Simulation summary

compound	symmetry	functional	remark	volume [Å³/atom]	expt.
cesium gold bromide (Cs3Au2Br)	P4/mmm	PET-OMat-S (machine-learned potential)	-	42	-
BaAgAlGa2 intermetallic	C2	PBEsol	-	22	-
MnIr2Ni6 intermetallic	P-1	r2SCAN	not the ground state	12	-
TaNb3Pt5 intermetallic	Imm2	PET-OMat-S (machine-learned potential)	-	17	-
ReRa2AgS2O4	I4/mmm	PET-MAD-S 1.6 (machine-learned potential)	-	20	-
cerium cobalt antimonide (CeCoSb2)	P4/nmm	SevenNet-0 (machine-learned potential)	-	23	-
Hg3CdS2Te2	Amm2	r2SCANh	-	30	-
TaRuCu2Pt2 intermetallic	Imm2	PBEsol	-	14	-
CdAg2GeS4	Pmn2_1	LDA	-	22	-
RbNaCd2Bi2	P4mm	PBEsol	-	33	-
Mn2Ta2O7	C2/m	r2SCAN	not the ground state	14	-
corundum-type In2S3	-	MACE-MPA-0 (machine-learned potential)	-	23	volume = 21.83 Å³/atom (diffraction)
barium tin germanide (BaSnGe)	P2/c	PET-OMat-S (machine-learned potential)	-	33	-
InGeGaTe3	Fmm2	r2SCAN	-	28	-
barium tantalum oxide (BaTaO3)	Pm-3m	SevenNet-0 (machine-learned potential)	-	14	-
ZrPtGa	P-62m	r2SCAN	-	18	-
cobalt nickel silicide (CoNi2Si3)	P4/mmm	PBEsol	-	11	-
Nb3ZnMgIn intermetallic	I4/mmm	r2SCAN	-	18	-
yttrium rhenium nickel silicide (Y2Re3NiSi4)	P-4m2	r2SCAN	-	17	-
magnesium zirconium nitride (MgZr2N)	R3m	r2SCAN+rVV10	-	18	-
Al8As3PSb4	R-3m	PET-MAD-S 1.6 (machine-learned potential)	-	21	-
aluminum tin telluride (Al2SnTe)	I-42d	BEEF-vdW	-	32	-
In3AlN2As2	Cm	r2SCAN	-	20	-
Sc2TeSe	P4/mmm	rMS-RPBEl	-	23	-
MgCd5Hg2Se8	Cm	PET-OMAD-S (machine-learned potential)	-	28	-
Ti2W10Al3Cu intermetallic	Fmm2	EAM (force field)	-	17	-
yttrium scandium aluminum nitride (YSc3AlN5)	Imm2	SevenNet-l3i5 (machine-learned potential)	-	12	-
WRu	Pmma	r2SCAN	-	15	-
CaNi2In2 intermetallic	C2/m	r2SCAN+rVV10	-	20	-
Mn2PtNi3	P2/m	MACE-MPA-0 (machine-learned potential)	-	13	-
Sn8CdZnCu6La4	I-42m	r2SCAN	-	22	-
Pt5Cu3 intermetallic	R-3m	BEEF-vdW	-	15	-